Simulation summary

ZnTe (space group F-43m), on the r2SCAN+rVV10 structure / evGW0 / calculated band gap 2.8 eV [measured: band gap = 2.3 eV (bulk)]
double perovskite cesium sodium iron chloride (space group Fm-3m) / revPBE+D3 (remark: in its own antiferromagnetic order) / net magnetic moment 0.0 μB per atom
CuCdSe2O6 (space group P2_1/c) / r2SCAN+D3 / spin moment of Cu 0.68 μB
phenacite (beryllium orthosilicate) / PBE+D3 (remark: of the electrons alone, at long wavelengths) / refractive index 1.70 / birefringence 0.0158 [measured: refractive index = 1.654 (phenacite, at 589 nm, single listed index), size of the birefringence = 0.016 (phenakite, single crystal, at 589 nm)]
A-type dipraseodymium trioxide / BEEF-vdW / volume 16 Å³ per atom [measured: Pr2O3 (P321): volume = 15.40 Å³/atom (diffraction)]
rock-salt YSb (space group Fm-3m) / PBE+D3 / lattice constant a 6.125 Å [measured: a = 6.165 Å (diffraction)]
SiI4 (space group Pa-3) / revPBE (remark: it relaxed far from the starting structure) / lattice constant a 15.654 Å [measured: a = 11.9 Å (cubic, DI_1 type, single crystal)]
tetragonal caesium superoxide / revPBE / spin moment of O 0.32 μB
NiO (space group Fm-3m) / revPBE+D3 (remark: D3 may have made this false) / spin moment of Ni 1.38 μB [measured: ordered moment = 1.77 μB (for Ni)]
boron trisulfide-I / r2SCAN-L / calculated band gap 2.3 eV [measured: B2S3 (phase not stated): band gap = 3.7 eV]
empressite (AgTe) / r2SCANh / calculated band gap 0.9 eV [measured: band gap = 0.73 eV (orthorhombic)]
yellow-phase CsSnI3 (space group Pnma) / DFT-PBEsol / volume 43 Å³ per atom [measured: volume = 43.59 Å³/atom (300 K, diffraction)]
cotunnite (plumbous chloride), on the r2SCAN+rVV10 structure / PBEsol-1/2 / calculated least direct gap 5.64 eV [measured: band gap = 4.88 eV (orthorhombic, 298 K)]
Ruddlesden–Popper Ti2Sr3O7 (space group I4/mmm) / HSEsol / volume 12 Å³ per atom [measured: volume = 12.92 Å³/atom (diffraction)]
zero-dimensional perovskite tetracesium lead hexabromide (space group R-3c) / HSEsol / calculated band gap 4.7 eV [measured: optical gap = 3.94 eV (single crystal, 295 K, optical absorption)]
beta-K2SO4-type thallous selenate / vdW-DF-cx / formation energy -0.8 eV per atom [measured: formation enthalpy = -635.8 kJ/mol (298.15 K, solubility measurements)]
Pb3BiP3O12 (space group Cc), on the r2SCAN structure / CAM-B3LYP / calculated band gap 8.1 eV
BeAlSiO5H (space group P2_1/c) / HSEsol / elastic constant C33 331 GPa / elastic constant C44 109 GPa / elastic constant C66 84.2 GPa
HoPO4 (space group I41/amd) / r2SCANh / bulk modulus 162 GPa [measured: bulk modulus = 152 GPa (zircon, single crystal, 300 K, high-pressure single-crystal XRD)]
θ-CuAl2 (space group I4/mcm) / vdW-DF3-opt2 / elastic constant C33 191 GPa / elastic constant C44 23.5 GPa / elastic constant C66 46.4 GPa
monticellite (calcium magnesium orthosilicate) (space group Pnma) / r2SCAN+D4 / elastic constant C33 236 GPa / elastic constant C44 65.4 GPa / elastic constant C66 52.6 GPa
ceria (ceric oxide) (space group Fm-3m) / rVV10 / isotropic shear modulus 71.4 GPa / isotropic Young's modulus 188 GPa / isotropic Poisson's ratio 0.318 / elastic constant C11 323 GPa / elastic constant C12 97.6 GPa / elastic constant C13 97.6 GPa [measured: shear modulus = 82.7 GPa (cubic fluorite, ceramic, ultrasonic shear sound speed and XRD density), Young's modulus = 249 GPa (fluorite, polycrystal, 298 K), Poisson's ratio = 0.3 (fluorite), C11 = 403 GPa (fluorite, single crystal, 298 K), C12 = 105 GPa (fluorite, single crystal, 298 K)]
1T-hafnium(IV) telluride (space group P-3m1) / vdW-DF3-opt2 / volume 30 Å³ per atom
B2 NiGa (space group Pm-3m) / DFT-r2SCAN / lattice constant a 2.883 Å [measured: a = 2.887 Å]
calcium aluminum silicon nitride (CaAlSiN3) (space group Cc) / r2SCAN+D4 / lattice constant a 9.826 Å / lattice constant b 5.634 Å / lattice constant c 5.028 Å / cell angle β 90.13 degrees
pyrite-type NiSe2 (space group Pa-3) / HSEsol / calculated least direct gap 1.59 eV
T′-neodymium copper oxide / RPBE / volume 14 Å³ per atom [measured: volume = 13.57 Å³/atom (293 K, diffraction)]
paraelectric caesium dihydrogen phosphate / LAK / bulk modulus 27 GPa
barium orthovanadate (Ba3V2O8) (space group R-3m) / DFT-PBE (remark: the highest polar mode's) / TO phonon at Γ 841 cm⁻¹
Y3Fe5O12 (space group Ia-3d) / PBE+D3 / spin moment of Fe 3.51 μB [measured: ordered moment = 3.75 μB (garnet, for Fe, octahedral (a) site, polarized neutron diffraction)]
Ba2ZnV2O8 (space group P21/c) / rVV10 / lattice constant a 7.933 Å / lattice constant b 16.276 Å / lattice constant c 6.226 Å / cell angle β 90.41 degrees
alpha-strontium metasilicate (space group C2/c) / HSE06+D3 / calculated least direct gap 6.60 eV